Formula & Symmetry & System & Functional & Remark & Result & expt. \\
\hline
CuPt-ordered Ga2AsSb & R3m & (11-20) surface, 10.4 Å film & DFT-r2SCAN & - & surface energy per unit area 0.56 J/m² & - \\
palladosilicide (palladium silicide) & - & - & SevenNet-0 (machine-learned potential) & doubtful: it relaxed to a cell whose proportions differ from the given one's by over 8% & ΔH$_f$ -0.68 eV per atom & formation enthalpy = -240.2 kJ/mol \\
geikielite (magnesium titanate) & R$\bar{3}$ & - & DFT-r2SCAN & - & ΔH$_f$ -3.29 eV per atom & formation enthalpy = -1570 kJ/mol (298 K, Kubaschewski's thermochemical tables) \\
η-Sn$_4$Au & Ccce & (110) slab, d$_{slab}$ = 8.6 Å & DFT-r2SCAN & - & average nearest-neighbor distance 2.806 Å; vertical distance between the film's topmost and bottommost nuclei 7.400 Å; minimum interatomic distance 2.753 Å & - \\
C49 titanium disilicide & - & (100) slab, d$_{slab}$ = 7.0 Å & DFT-PBE & - & N(E) within ~0.2 eV of E$_F$ 0.602 states/eV per atom & - \\
BiClF2 & P4/mmm & - & PET-MAD-S 1.6 (machine-learned potential) & doubtful: the cell and its end members may not have kept one structure & enthalpy of mixing ΔH$_{mix}$ from the Pm$\bar{3}$m end members BiF$_3$ and BiCl$_3$ -5.883 meV/atom & - \\
TiSi & Cmmm & (010) surface, 12.3 Å film & DFT-PBEsol & - & surface energy per unit area 1.38 J/m² & - \\
WSiC$_2$ & R3m & - & DFT (LDA) & - & N(E) within ~0.4 eV of E$_F$ 0.401 states/eV per atom & - \\
ScGe & Cmcm & - & DFT-PBEsol & - & a-axis lattice constant 3.970 Å; unit-cell edge length b 10.01 Å; unit-cell edge length c 3.742 Å; ρ 5.253 g/cm³; average nearest-neighbor distance 2.667 Å; minimum interatomic distance 2.597 Å & a = 4.007, b = 10.06, c = 3.762 Å (powder, diffraction, on the paper's own axes) \\
CuI & P3m1 & - & GLLB-SC & - & computed VBM–CBM gap 3.03 eV & CuI (F-43m): band gap = 2.95 eV (298 K) \\
ordered Hf$_{0.5}$Zr$_{0.25}$Ti$_{0.25}$Te$_2$ & P2/m & - & PBE+D3(BJ) & - & ΔH$_f$ -0.80 eV per atom & - \\
AlN & Fm-3m & - & DFT (LDA) & - & volume 8.1 A^3/atom & AlN (P63mc): volume = 10.43 Å³/atom (diffraction) \\
brannerite-type cadmium metavanadate & - & (010) slab, d$_{slab}$ = 7.1 Å & DFT-PBEsol & - & surface energy per unit area 0.68 J/m² & - \\
tungsten phosphide & - & (100) thin film, ~9 Å thick, outermost P replaced by Sb & DFT-PBE & - & N(E) within ~0.2 eV of E$_F$ 0.621 states/eV per atom & - \\
Cd$_4$As$_2$S & P3m1 & (11$\bar{2}$0) slab, d$_{slab}$ = 8.9 Å & DFT-r2SCAN & - & electron affinity χ 4.13 eV & - \\
Pd$_3$Co$_4$ & - & (100) thin film, film thickness ~10 Å, {211}-oriented with respect to the parent cubic axes & r²SCAN+rVV10 & - & magnetic moment per atom 1.25 μB/atom & - \\
C14 zirconium dialuminide & P6$_3$/mmc & Zn$_{\mathrm{Al}}$ defect (site 1 of 2), 1-in-24 replacement & DFT-r2SCAN & - & a-axis lattice constant 5.269 Å; unit-cell edge length c 8.739 Å; avg. dopant–NN distance (6 neighbors) 2.609 Å; change in average atomic volume -0.304 % & - \\
ordered PdGe$_{0.5}$Si$_{0.5}$ & Pmn2$_1$ & (100) slab, d$_{slab}$ = 7.0 Å & DFT (LDA) & doubtful: it includes the strain energy of another functional's geometry & surface energy per unit area 1.44 J/m² & - \\
AuPt & P$\bar{6}$m2 & (11$\bar{2}$0) slab, d$_{slab}$ = 9.7 Å & DFT-PBEsol & - & surface energy per unit area 1.64 J/m² & - \\
ordered Ge$_{0.5}$Si$_{0.5}$O$_2$ & Cmmm & (100) slab, d$_{slab}$ = 12.3 Å & rSCAN & - & computed lowest direct bandgap 3.181 eV & - \\
Fe3Cu & Pm-3m & - & DFT-PBEsol & - & N(E) within ~0.4 eV of E$_F$ 1.008 states/eV per atom; spin polarisation of the electronic states near the Fermi level 5.05 %; G$_H$ 84.01 GPa; E$_{VRH}$ 216.9 GPa; maximum phonon frequency at Γ (simulation cell) 314.8 1/cm; largest on-site spin moment 1.982 μB & - \\
ScBiSb2Te6 & - & sheet & DFT-HSE06 & doubtful & ionisation energy 5.64 eV & - \\
iridium oxide & - & free-standing 2D crystal & DFT (LDA) & - & electron work function 6.68 eV & - \\
AlIn$_2$P$_2$Sb & Imm2 & neutral In$_{\mathrm{Al}}$ defect, 30-atom simulation cell & DFT-r2SCAN & - & computed maximum gap around the Fermi energy 0.683 eV; computed E$_{gap}$ (HOMO-LUMO) 0.683 eV & - \\